DFT results

[PET-OMat-S+D3(BJ) (machine-learned potential)] trigonal CaPb₂I₆ (No. 156), (0001) biaxial strain, ε = +1.5%: volume = 41.7 Å³ per atom
[r2SCAN meta-GGA] monoclinic ordered Mg₀.₇₅Zn₀.₂₅S (No. 12), (010) biaxial strain, ε = -2.4%: volume = 16.6 Å³ per atom
[GFN1-xTB (tight binding)] cubic copper (No. 225), 10 GPa: volume = 12.6 Å³ per atom; vs experiment: Cu (Fm-3m) at ambient pressure: volume = 11.60 Å³/atom (diffraction)
[PET-MAD-S 1.6 (machine-learned potential)] rhombohedral germanium triphosphide (No. 166), 2 GPa: volume = 17.2 Å³ per atom; vs experiment: GeP3 (R-3m) at ambient pressure: volume = 17.81 Å³/atom (diffraction)
[r2SCAN meta-GGA] rhombohedral Ta₂CSi (No. 166): volume = 14.0 Å³ per atom
[PET-OMat-S+D3(BJ) (machine-learned potential)] rhombohedral AlGaO₃ (No. 161), (0001) biaxial strain, ε = +0.75%: volume = 9.3 Å³ per atom
[r2SCAN meta-GGA] rhombohedral Cu₂Ni₂Co (No. 160), (0001) biaxial strain, ε = -0.75%: volume = 10.8 Å³ per atom
[DFT (PBE)] orthorhombic sodium peroxide (No. 71): volume = 13.6 Å³ per atom; vs experiment: NaO (P-62m): volume = 12.48 Å³/atom (diffraction)
[PBE+D3(BJ)] trigonal PbGeI₆ (No. 149): volume = 38.3 Å³ per atom
[r2SCAN meta-GGA] tetragonal Al₂InP₃ (No. 119): volume = 22.1 Å³ per atom
[vdW-DF-cx] CoPt3GeSi3 (Pm), -1% biaxial strain in the (010) plane: volume = 14.5 Å³ per atom
[DFT-LDA] rhombohedral SnCdS₃ (No. 148): volume = 21.4 Å³ per atom